Calculated properties

* C4H7N3O2S (space group P2/c, No. 13): r²SCAN+rVV10 cell volume per atom 9 A^3/atom [experiment: volume 9.54 Å³/atom (200 K, diffraction)]
* intermetallic HfNbMn2 (space group I4/mmm, No. 139): r2SCAN meta-GGA cell volume per atom 17 A^3/atom
* intermetallic Sc8Ru2Zn (space group Imm2, No. 44): r2SCAN meta-GGA cell volume per atom 21 A^3/atom
* Hg2ReF6 (mercury rhenium fluoride) (space group Cmmm, No. 65): r²SCAN+rVV10 cell volume per atom 16 A^3/atom